First-principles data

InBP2 [P-3m1, no. 164] by PET-OMat-S (machine-learned potential) → volume 18 Å³/atom
SnGeSSe [Pm, no. 6], +3% biaxial strain in the (001) plane by r2SCAN+rVV10 → longest distance from S to its first shell of neighbours 2.654 Å, strain normal to the (001) plane -1.821 %
AlBN2 [P-6m2, no. 187] by PBE+rVV10L → volume 13 Å³/atom
sodium metaniobate (NaNbO3) [R3m, no. 160], +3.6% biaxial strain in the (11-20) plane by GW (G0W0 from PBE) → computed smallest direct gap 4.895 eV; vs experiment: unstrained NaNbO3 (Pbcm): smallest direct gap 4.45 eV (295 K, spectroscopic ellipsometry)
Ta4NbVC4 [C2/m] by GGA-PBE → volume 12 Å³/atom
TiTa [P3m1, no. 156], at 6 GPa by GGA-PBEsol → volume 17 Å³/atom
Hg2ClI [I4mm] by GW (G0W0 from PBE) → computed band gap 2.8 eV
ordered GeS1.5Se0.5 [P3m1, no. 156] by GGA-PBE → density of states within about 0.2 eV of the Fermi level 0.150 states/eV per atom
RuNi3Si8 [P4/mmm, no. 123] by MACE-MPA-0 (machine-learned potential) → shear modulus (Hill average) 40.77 GPa, Young's modulus (Hill average) 113.1 GPa, elastic constant C11 216.7 GPa, elastic constant C12 126.0 GPa, elastic constant C13 154.1 GPa, elastic constant C33 207.2 GPa
Hg2Nb2O7 [Fd-3m], +0.5% biaxial strain in the (001) plane by GGA-PBEsol (remark: without LO-TO splitting) → highest zone-center phonon frequency 861 cm-1
Ba2LaFeO6 [Fm-3m, no. 225] by PET-OMat-S (machine-learned potential) → bulk modulus 100 GPa
Cu2InGaO4 [P-3m1], +2.4% biaxial strain in the (0001) plane, other dimensions held by GGA-PBE (remark: without LO-TO splitting) → highest zone-center phonon frequency 658 cm-1
Au4C2Ge [R3m, no. 160], at 3 GPa by GGA-PBE → volume 16 Å³/atom
K2Ag2SeTe [P4mm, no. 99] by PET-MAD-S 1.6 (machine-learned potential) → shear modulus (Hill average) 13.82 GPa, Young's modulus (Hill average) 35.70 GPa, elastic constant C11 53.71 GPa, elastic constant C12 9.71 GPa, elastic constant C13 21.39 GPa, elastic constant C33 43.90 GPa
ZrPtSi [F-43m, no. 216], on the lattice of TiPtSi by optB88-vdW → bulk modulus 254 GPa
platinic oxide (PtO2), 2D sheet, -0.8% biaxial strain in its plane by PW91 → ionization energy 7.2 eV
Sn2CGe [P-4m2, no. 115], at 6 GPa by PW91+SOC → density of states at the Fermi level 0.105 states/eV per atom
BAlPSb [P3m1, no. 156], at 4 GPa by PET-OMAD-S (machine-learned potential) → volume 18 Å³/atom
rubidium hexafluoroarsenate(V) (RbAsF6) [R-3, no. 148] by PBE+D3 (remark: doubtful: this method may have relaxed the cell to another structure than the given one) → volume 16 Å³/atom
LiGd2ZnIn2 [P-6m2, no. 187] by GGA-PBE → net magnetic moment 2.5 μB/atom
ordered Sn0.125Ge0.625Si0.25 [P3m1, no. 156], -1.5% uniaxial strain along [0001], other dimensions held by r²SCAN → density of states within about 0.2 eV of the Fermi level 0.054 states/eV per atom, energy relative to the unstrained cell 2.995 meV/atom, uniaxial stress, positive in tension -2.585 GPa
Hf2TaC3 [C2/m, no. 12], C2/m order with 44% unlike pairs by r2SCAN+rVV10 (remark: doubtful: it includes the strain energy of another functional's geometry) → formation energy -1.1 eV/atom
NbWMoS6 [Cm, no. 8], -1.5% biaxial strain in the (010) plane by PBE+D3(BJ) → density of states within about 0.2 eV of the Fermi level 0.335 states/eV per atom, energy relative to the unstrained cell 4.151 meV/atom, mean in-plane stress, positive in tension -2.393 GPa
ordered AlP0.2As0.8 [I-4, no. 82], -4.5% biaxial strain in the (001) plane by HSE06@PBE → computed smallest direct gap 2.025 eV